| Crystal | Space group | Case | Method | Remark | Ionization potential (IP) [eV] | measured |
|---|---|---|---|---|---|---|
| ordered Mg₀.₅Cd₀.₅Te | Pmn2₁ | (100)-oriented surface, 11.4 Å film | r2SCAN | - | 5.88 | - |
| CdHg3ZnSe5 | Imm2 | (100) surface, 8.5 Å film | r²SCAN+D4 | - | 5.63 | - |
| In₂Ga₂Se₃Te | Pm | sheet, 2 layers | r²SCAN+D3(BJ) | doubtful | 5.55 | - |
| W₂Mo₃S₂Se₈ | Cm | sheet, 2 layers | HSE12s | doubtful | 5.55 | - |
| Cd₂ZnSeTe₂ | I-4m2 | (100)-oriented surface, 4.4 Å film | TASK | - | 5.60 | - |
| Rb2ZrBr6 | Fm-3m | (111) surface, 6.1 Å film | HISS | - | 7.67 | - |
| ordered WS₁.₅Te₀.₅ | C2/m | sheet, 4 layers | HSE06+D3(BJ) | - | 4.57 | - |
| CuIn₂AsSe₂ | I-4m2 | (100)-oriented surface, 8.4 Å film | r²SCAN+D4 | - | 4.75 | - |
| BeTl₂SiTe₄ | - | (100) film, about 8 Å thick (on the ordered crystal's own axes), with Se for the outermost Te | BEEF-vdW | - | 5.86 | - |
| Hf₂SnS₄Se₂ | Cm | sheet, 2 layers | mTASK | doubtful | 6.42 | - |
| scheelite-type CaMoO₄ | I4₁/a | (001)-oriented surface, 11.3 Å film | r2SCAN | - | 7.72 | - |
| SnCl2 | C2/m | sheet, 1 layer | optB86b-vdW | doubtful: the cells may differ in a second way, such as a distortion that only some of them made, so their differences needn't come from the stated change | 6.47 | SnCl2 (Pnma): ionisation energy = 6.6 eV (film, UPS) |
| NaHgF₃ | R3c | (11-20)-oriented surface, 8.8 Å film | LDA | - | 7.44 | - |
| Mg₂SiO₄ | Fddd | (001)-oriented surface, 10.8 Å film | r2SCAN | - | 7.12 | - |
| ZnInPS | R3m | (11-20)-oriented surface, 12.0 Å film | HISS | - | 6.24 | - |
| BaHfWN₄ | P2₁/m | (100)-oriented surface, 10.8 Å film | PBEsol | - | 4.74 | - |
| RbMgSbBr6 | P312 | (11-20) surface, 10.6 Å film | HSEsol | - | 7.20 | - |
| LiBeAs | P6₃mc | (11-20)-oriented surface, 7.7 Å film | PBEsol | - | 3.99 | - |
| Mg₂MnCl₆ | - | neutral Cl monovacancy (next to 1 Mg and 2 Mn) in a sheet, 27-atom cell | HISS | - | 5.32 | - |
| hexagonal perovskite CsVCl₃ | - | (11-20)-oriented surface, 14.4 Å film | mBEEF | not the ground state | 3.82 | - |
| Zr3S5Te | P31m | sheet, 1 layer | HISS | - | 6.84 | - |
| BaSr₅O₆ | C2/m | (010)-oriented surface, 16.5 Å film | SG4 | - | 2.94 | - |
| KHfO₃ | C2/c | (110)-oriented surface, 7.7 Å film | HSE12s | - | 5.59 | - |
| SrZnO₂ | Pnma | (100)-oriented surface, 11.6 Å film | PBEsol | - | 5.05 | - |
| EuZnSbF | - | (100) film, about 8 Å thick, with P for the outermost Sb | r2SCAN | - | 2.40 | - |
| BeZnS2 | Pna21 | (100) surface, 12.4 Å film | WC | - | 6.26 | - |
| As₂S₂Se | - | sheet | r2SCAN | - | 5.89 | - |
| CsCuF₃ | P4/mbm | (101)-oriented surface, 8.4 Å film | r2SCAN | - | 6.04 | - |
| RaCoN₃ | C2/m | (010)-oriented surface, 8.9 Å film | HISS | - | 2.72 | - |
| AgBi₂O₃F | P2₁/m | (010)-oriented surface, 8.9 Å film | HSEsol+SOC | - | 5.94 | - |
| Hf₂N₂O | C2/m | (100)-oriented surface, 4.4 Å film | r2SCAN | - | 5.02 | - |
| Ba3MgGe2 | Ibam | (010) surface, 7.7 Å film | HSE06 | - | 1.90 | - |